Calculated properties

Crystal; Symmetry; System; Method; Cell volume per atom [Å3/atom]; measured
cubic perovskite calcium titanium trioxide; -; -; DFT-PBEsol; 11.4; CaTiO3 (Pnma): volume 11.18 Å³/atom (298 K, diffraction)
omega-elemental tantalum; #191; -; DFT-r2SCAN; 18.5; Ta (P-421m): volume 18.44 Å³/atom (295 K, diffraction)
Eu3MnTa2O9; #164; -; PBE+U; 13.7; -
ZrWTe8; #89; +1.6% uniaxial strain parallel to [110]; DFT-PBEsol; 29.1; -
MgNiF4; Cmmm; -; MACE-MPA-0 (machine-learned potential); 11.4; -
SnGeN2; Ima2; +1.5% biaxial strain in the (001) plane; PW91; 15.1; -
D022 VNi3; -; -; MEAM (force field); 12.0; volume 11.31 Å³/atom (diffraction)
BaLa2ZrO6; #14; -1% uniaxial strain parallel to [010]; PET-OMat-S (machine-learned potential); 17.5; -
Ru2GeSi; Pmn21; -; DFT-PBE; 14.3; -
InCuSnBi; #156; -; DFT-PBEsol; 24.5; -
HgSnNAs; #156; -; PET-OMAD-S (machine-learned potential); 22.1; -
RuMnAl2; #123; -; SevenNet-0 (machine-learned potential); 13.4; -
Lu2CoRu5B4; #65; (010) biaxial strain, ε = -1%; AM05; 12.2; -
cubic ruthenium ditelluride; -; (001) biaxial strain, ε = +3%; PET-OMat-S (machine-learned potential); 23.5; unstrained RuTe2 (Pa-3): volume 21.75 Å³/atom (diffraction)
BaSrZr2O6; Cmcm; +0.8% biaxial strain in the (001) plane; rigid-ion Morse (force field); 14.7; -
K2GeAs2; Ibam; -; PET-OMAD-S (machine-learned potential); 30.3; volume 30.58 Å³/atom (diffraction)